rock-salt ScSb was studied in PET-OMAD-S (machine-learned potential), where its ν_VRH equals 0.271, its speed of sound (longitudinal, polycrystalline) equals 4.508 km s⁻¹, its polycrystalline shear wave velocity equals 2.526 km s⁻¹ and its Debye temperature from elastic constants equals 288.4 K.
Within WC, beta-SiC (uniaxial [110] strain of -1%) is found to have a directionally averaged hole effective mass (harmonic mean) of 0.498 m0. Experimentally, unstrained SiC (3C, F-43m) has a hole mass of 0.45 m_e.
Within DFT-PBE, V3Sn in Pm-3n, #223 (with the lattice vectors of Nb3Sn) is found to have a density of states within about 0.2 eV of the Fermi energy of 1.686 states/eV per atom.
wurtzite BP in P63mc was studied in DFT-PBEsol, where its arithmetic mean of the Voigt and Reuss shear moduli equals 164.0 GPa, its VRH Young's modulus equals 372.2 GPa, its relative energy vs. the sphalerite-type polymorph equals 9.46 meV atom⁻¹, its ν_VRH equals 0.135 and its HV (empirical estimate) equals 24.77 GPa. In experiments on BP (F-43m), the shear modulus is 136 GPa, the Young's modulus is 324 GPa, the Poisson's ratio is 0.15 (polycrystal, derived from nanoindentation modulus and X-ray bulk modulus) and the Knoop hardness is 3600 kgf/mm².